Computed values

[r2SCAN0] LiCa3OsO6 (space group R-3c): calculated band gap = 3.99 eV
[DFT (LDA)] L12 TiRh3: average volume per atom = 13.4 Å^3/atom; vs experimental value: volume 13.96 Å³/atom (diffraction)
[DFT-PBEsol] zircon-type YbVO4: cell length a = 7.047 angstrom, cell parameter along the c axis = 6.200 angstrom; vs experimental value: a = 7.034, c = 6.243 Å (tetragonal)
[DFT-PBEsol] hexagonal Mn5Si3 (space group P6_3/mcm, hexagonal): cell length a = 6.681 angstrom, cell parameter along the c axis = 4.567 angstrom; vs experimental value: a = 6.9, c = 4.8 Å (D8_8)